Computed values

Q: What does PBE+D4 give for BiIn2SbTe6 (space group No. 160) (remark: doubtful: it includes the strain energy of another functional's geometry)?
A: The formation energy is -0.21 eV per atom.

Task: estimate the DFT (PBE) result for ordered Sc0.25In0.75N (space group No. 8) (remark: doubtful: it includes the strain energy of another functional's geometry).
Answer: formation energy -0.35 eV per atom

Task: estimate the MACE-MPA-0 (machine-learned potential) result for EuZnSn (space group Immm).
Answer: formation energy -0.50 eV per atom

Q: What does DFT-LDA give for TlInS2-III (space group P63/mmc)?
A: The formation energy is -0.65 eV per atom.

Q: What does PET-OMAD-S (machine-learned potential) give for InAuSb2 (space group No. 156)?
A: The formation energy is 0.12 eV per atom.

In experiments on InS (Pnnm), the formation enthalpy is -140 kJ/mol (298 K, thermochemical tables).
Q: What does PET-OMat-S (machine-learned potential) give for InS (space group No. 194) (initialized in the wurtzite phase) (remark: doubtful: it includes the strain energy of another functional's geometry)?
A: The formation energy is -0.35 eV per atom.

Q: What does MACE-MPA-0 (machine-learned potential) give for AlTaRuCo5 (space group Pmm2)?
A: The formation energy is -0.20 eV per atom.

Q: What does RPBE give for HfWZr2S8 (space group No. 12) (remark: doubtful: it includes the strain energy of another functional's geometry)?
A: The formation energy is -1.18 eV per atom.